Computed values

We ran PBEsol on Cr2OTeI2 (#25) and found that its magnetization M is 1.02 Bohr magnetons per atom.

When ReMn2FeO6 (#14) is calculated with PBE+U, the magnetization M is 0.00 Bohr magnetons per atom. In experiments on ReMn2FeO6 (P21/c), the saturation moment per atom is 0.5 μB (magnetisation).

When rutile FeF2 (P42/mnm) (on the lattice of MnF2) is calculated with r2SCAN+rVV10, the magnetization M is 0.00 Bohr magnetons per atom. Measurements on FeF2 (amorphous) find a saturation moment per atom of 1.3 μB (film, approximate; saturated at high field, below 21 K, magnetization).

We ran PBE on CrSbS3 (#156) and found that its magnetization M is 0.60 Bohr magnetons per atom.

When Fe3NiO6 (Pc) is calculated with PBE+U, the magnetization M is 0.00 Bohr magnetons per atom.

We ran PBE on fcc Co and found that its magnetization M is 1.62 Bohr magnetons per atom. Experiment gives it a saturation moment per atom of 1.7 μB (close-packed cubic).

When MoV2WO10 (#81) is calculated with LDA+U, the magnetization M is 0.14 Bohr magnetons per atom.

When Al4Ni15Sb (#123) is calculated with PBE, the magnetization M is 0.00 Bohr magnetons per atom.

We ran r2SCAN+rVV10 on Ni2CoPtAl4 (P4/mmm) (on the lattice of Ru2CoPtAl4) and found that its magnetization M is 0.09 Bohr magnetons per atom.

When HfTiV2Se8 (Cmm2) is calculated with AM05, the magnetization M is 0.16 Bohr magnetons per atom.

When AgVOSe (Pmm2) is calculated with HSEsol, the magnetization M is 0.50 Bohr magnetons per atom.

We ran PBEsol on Ni6PtMn (#123) (+2% uniaxial strain along [110]) (remark: doubtful) and found that its magnetization M is 0.83 Bohr magnetons per atom.

When Mn2OSe (#115) is calculated with mBJ, the magnetization M is 0.00 Bohr magnetons per atom.

When a sheet of V3GeSe8 (+4.8% biaxial strain in its plane) is calculated with LDA, the magnetization M is 0.04 Bohr magnetons per atom.

When Hf2MoNbO8 (Amm2) is calculated with PW91, the magnetization M is 0.14 Bohr magnetons per atom.

We ran PBEsol on wurtzite MnO (P63mc) (spins alternating (0001) planes) and found that its magnetization M is 0.00 Bohr magnetons per atom.